At the revPBE level, hexagonal close-packed Y (at a pressure of 3 GPa) shows a calculated VBM–CBM gap of 0.00 eV. In experiments on Y (α, P63/mmc) at ambient pressure, the band gap is 0 eV (a metal, no gap).
According to PBE0, Al4P2AsSb (P-42m) has a calculated VBM–CBM gap of 1.83 eV.
According to HSE03, CSi9 (I-4) (+3% shear strain between [100] and [001]) has a calculated VBM–CBM gap of 0.97 eV.
According to r²SCAN, BaPbSn2O6 (Amm2) has a calculated VBM–CBM gap of 1.78 eV.
At the PBEsol level, Mg2STe (P3m1) (-2% isotropic strain within the (11-20) plane) shows a calculated VBM–CBM gap of 1.44 eV.
At the HSE06@PBE level, Al2AsSb (R3m) (+2% isotropic strain within the (11-20) plane) shows a calculated VBM–CBM gap of 0.69 eV.
According to GFN1-xTB (tight binding), WMo3S8 (Imm2) (+2% biaxial strain in the (010) plane, other dimensions held) has a calculated VBM–CBM gap of 1.11 eV.
At the PBE level, MgFeSn2H6 (Amm2) shows a calculated VBM–CBM gap of 0.00 eV.
According to PBE, 4H-SiC (-1.2% isotropic strain within the (0001) plane) has a calculated VBM–CBM gap of 2.13 eV. In experiments on unstrained SiC (4H, P63mc), the band gap is 3.25 eV (indirect).
At the PBE level, Ta2VMn (P2/m) (+2% isotropic strain within the (001) plane) shows a calculated VBM–CBM gap of 0.00 eV.
According to r2SCANh, orthorhombic perovskite BaTiO3 (+2% isotropic strain within the (100) plane) has a calculated VBM–CBM gap of 3.61 eV. Experiment gives BaTiO3 (perovskite) a band gap of 3.2 eV (approximate, undoped).
According to HSE06, Al3Ta3N8 (Pm) (in the unit cell of Al3V3N8) has a calculated VBM–CBM gap of 2.33 eV.
According to PBE, In2AlP2As (Cm) (uniaxially strained by +1% along [010]) has a calculated VBM–CBM gap of 0.96 eV.
According to PBE, Cd2SSe (P3m1) has a calculated VBM–CBM gap of 0.71 eV.
At the revPBE+D3 level, cuprite Cu2O (-1.2% isotropic strain within the (111) plane) shows a calculated VBM–CBM gap of 0.40 eV. Experimentally, unstrained Cu2O (cuprite, Pn-3m) has a band gap of 2.0 eV.
According to HSE06@PBE, wurtzite SnC has a calculated VBM–CBM gap of 1.51 eV.
According to PBE0@PBE, NaMgAs (P4/nmm) (+1.2% isotropic strain within the (001) plane) has a calculated VBM–CBM gap of 2.24 eV.
At the GW (G0W0 from PBE) level, MgTe (P63/mmc) shows a calculated VBM–CBM gap of 1.62 eV. Experimentally, MgTe (F-43m) has a band gap of 3.6 eV.
According to HSE06@PBE, MgZn3O4 (P3m1) (+0.5% isotropic strain within the (0001) plane) has a calculated VBM–CBM gap of 2.87 eV. As measured, MgZn3O4 (alloy, P63mc) has a band gap of 3.83 eV (film, optical absorption).
At the LDA level, Sn2Ge2SSe3 (Pm) shows a calculated VBM–CBM gap of 0.75 eV.
According to revPBE, ZnAl2S4 (Fd-3m) has a calculated VBM–CBM gap of 2.51 eV. Experimentally, ZnAl2S4 (Fd-3m) has a band gap of 3.5 eV (single crystal, 300 K, optical absorption edge).
According to HSE03, GeGa3SbS7 (P3m1) has a calculated VBM–CBM gap of 0.00 eV.
According to PBE0, CuScHfTiO6 (R3) has a calculated VBM–CBM gap of 3.47 eV.
According to r2SCAN+D3(BJ), TaWSSe3 (Pm) (uniaxially strained by -1.5% along [100]) has a calculated VBM–CBM gap of 0.00 eV.